Within PBE, the (100) surface of VCoAg in Imm2 (4.4 Å film) (remark: doubtful) is found to have a calculated E_g of 0.00 eV.
Within r2SCAN+rVV10, the (001) surface of MnFe2Co2 in Immm (12.3 Å film) is found to have a calculated E_g of 0.00 eV.
Within PBE, the Y2In(10-10) surface in P6_3/mmc (t_film = 18.5 Å) is found to have a calculated E_g of 0.00 eV.
Ca2NCl in P-3m1 was studied in HSE06@PBE, where its calculated E_g equals 3.36 eV.
Al2SbAs in P-4m2 was studied in GW (G₀W₀@PBE), where its calculated E_g equals 1.26 eV.
wolframite-type scandium orthotantalate in P2/c was studied in r2SCAN+rVV10, where its calculated E_g equals 4.62 eV.
The (110) surface plane of Cd2V2O7 (cadmium pyrovanadate) in C2/m (t_film = 16.6 Å) was studied in vdW-DF, where its calculated E_g equals 2.56 eV.
Within PBE0@PBE, the (010) surface of SiGe in Cm (7.9 Å film, hydrogen-capped) is found to have a calculated E_g of 2.49 eV. In experiments on Si0.5Ge0.5 (alloy, amorphous), the optical gap is 1.45 eV (film, hydrogenated a-Si,Ge:H, about 50 at.% Ge, glow discharge, Tauc plot).
the monoclinic gallium sesquioxide(100) surface (t_film = 11.9 Å) was studied in PBE, where its calculated E_g equals 2.26 eV. Measurements on bulk Ga2O3 (β, C2/m) find an optical gap of 4.7 eV (single crystal, (100) face, UV transmission).
Within HSE06@PBE, a 2D sheet of SnGeSe2 in P2_1/m (2-layer stack) is found to have a calculated E_g of 1.10 eV.
The (001) surface of HfOS in P213 (5.6 Å film) was studied in LDA, where its calculated E_g equals 2.50 eV.
Within PBE, the zinc blende boron monophosphide(110) surface in F-43m (t_film = 6.4 Å) is found to have a calculated E_g of 0.64 eV. When bulk BP (F-43m) is measured, the band gap is 2.0 eV (300 K).
The (001) surface of Ag2CO3 in P21/m (14.8 Å film) was studied in PBEsol, where its calculated E_g equals 0.77 eV. Measurements on bulk Ag2CO3 (monoclinic, P21/m) find a band gap of 2.5 eV.
Within PBE, Cs2LiGaF6 in P-3m1 is found to have a calculated E_g of 6.56 eV.
the AlGa3As4(010) surface in Cm (t_film = 6.0 Å) was studied in HSE06@PBE, where its calculated E_g equals 1.46 eV. When Ga0.75Al0.25As (alloy, F-43m) is measured, the band gap is 1.81 eV (film, 300 K, direct, reflectivity).
Within LDA, WMoGeSi3 in Amm2 is found to have a calculated E_g of 0.00 eV.